Tb16B4Br23 (C2/m): calculated and measured properties

Volume
- calculated, r2SCAN+rVV10: 28.09 Å³/atom
- expt.: 28.26 Å³/atom (diffraction)